Computed values

With r²SCAN, we obtain for rutile SnO2 [No. 136] an elastic stiffness coefficient c33 of 451.7 GPa, an elastic stiffness coefficient c44 of 101.0 GPa and a Poisson's ratio (Voigt–Reuss–Hill average) of 0.299. Experimentally, it has a C33 of 449.6 GPa (single crystal), a C44 of 103.7 GPa (single crystal) and a Poisson's ratio of 0.29 (single crystal, Voigt-Reuss-Hill average of ultrasonic elastic constants).